At the r²SCAN level, rhombohedral germanium carbide (GeC) (R-3m, No. 166) (-0.5% biaxial strain in the (0001) plane) shows a lattice constant a of 3.212 Å, a lattice constant c of 16.41 Å, a density of 5.751 g/cm³, a mean distance to the nearest neighbour of 1.782 Å, a shortest distance from Ge to its first shell of neighbours of 1.990 Å and a longest distance from Ge to its first shell of neighbours of 1.990 Å.
According to optB86b-vdW, triclinic GaAlNP (P1, No. 1) (remark: doubtful: it includes the strain energy of another functional's geometry) has an energy of formation of -0.5 eV/atom.
According to PBEsol, 4H-zinc(II) sulfide (+1% uniaxial strain along [0001]) has a volume of 19 Å³/atom. Experiment gives unstrained ZnS (4-layer polytype, P63mc) a volume of 19.81 Å³/atom (diffraction).
At the MACE-MPA-0 (machine-learned potential) level, YLu5Al2O2 (I4/mmm) shows an energy of formation of -1.4 eV/atom.
At the PET-OMAD-S (machine-learned potential) level, tetragonal Cu3Au5 (P4/mmm, No. 123) shows a volume of 15 Å³/atom.
According to rVV10, inverse perovskite InTi3N has a volume of 15 Å³/atom.
According to BEEF-vdW, tetragonal Nb2ZrYGe2 (P4mm, No. 99) has a density of states within about 0.2 eV of the Fermi level of 0.749 states/eV per atom.
According to SCAN+rVV10, trigonal LuLa3O6 (P3m1, No. 156) (+3.6% uniaxial strain along [0001]) has a computed smallest direct gap of 4.345 eV.
According to PET-OMat-S+D3(BJ) (machine-learned potential), chalcopyrite cadmium silicon arsenide has a mean lattice thermal conductivity at 300 K of 5.762 W/(m K), a lattice thermal conductivity across the c axis at 300 K of 6.036 W/(m K), a lattice thermal conductivity along the c axis at 300 K of 5.214 W/(m K) and a mean lattice thermal conductivity at 300 K with a single isotope of each element of 5.844 W/(m K).
According to WC, Rb2HgGeSe4 (I-42m) has an energy of formation of -0.7 eV/atom.
At the r²SCAN level, tetragonal Cu3Ag2Ta (P4mm, No. 99) (at 16 GPa) shows a lowest optical phonon at the zone centre (negative if imaginary) of 87.61 cm⁻¹.
According to PBEsol, trigonal Zn2RbCsP2 (P-3m1, No. 164) (remark: without LO-TO splitting) has a top optical phonon of 317 cm-1.
According to r²SCAN, hexagonal Sc2SbBi (P63/mmc, No. 194) (at 1 GPa) (remark: without LO-TO splitting) has a top optical phonon of 257 cm-1.
According to HISS+SOC, hexagonal IrGe2 (P6/mmm, No. 191) has a computed band gap of 0.0 eV.
According to PBEsol, tetragonal GeTiN2O (I4mm, No. 107) (on the lattice of HfTiN2O) has a computed band gap of 0.0 eV.
According to MN12-SX, BeZnGe2As4 (I-4) (+1% uniaxial strain along [110], other dimensions held) has a computed smallest direct gap of 1.148 eV.
At the SOGGA level, trigonal RuPbTeO6 (P312, No. 149) (remark: without LO-TO splitting) shows a top optical phonon of 635 cm-1.
According to PET-OMAD-S (machine-learned potential), hexagonal Pd5Ca (P6/mmm, No. 191) (remark: without LO-TO splitting) has a top optical phonon of 283 cm-1.
At the PBEsol+D3(BJ)-ATM level, rhombohedral AgAuCl6 (R-3, No. 148) (-1% biaxial strain in the (0001) plane) (remark: without LO-TO splitting) shows a top optical phonon of 315 cm-1.
According to HSE06, orthorhombic TiAg2Li2S4 (C222, No. 21) has an energy of formation of -0.9 eV/atom.
According to r²SCAN, trigonal RhNaKRbH6 (P3m1, No. 156) has a mean electronic relative permittivity of 2.704, a long-wavelength refractive index (mean over directions) of 1.644 and a birefringence (extraordinary less ordinary index) of -0.030.
At the HSE12 level, tetragonal yttrium palladium borocarbide (YPd2B2C) (I4/mmm, No. 139) shows a computed band gap of 0.0 eV. Experiment gives it a band gap of 0 eV (a metal, no gap).
According to LDA, tetragonal FeTi2H2 (I4/mmm, No. 139) has a density of states within about 0.2 eV of the Fermi level of 0.294 states/eV per atom.
At the optB86b-vdW level, CsRbLi2ZrSe4 (P2) (remark: doubtful: it includes the strain energy of another functional's geometry) shows an energy of formation of -1.4 eV/atom.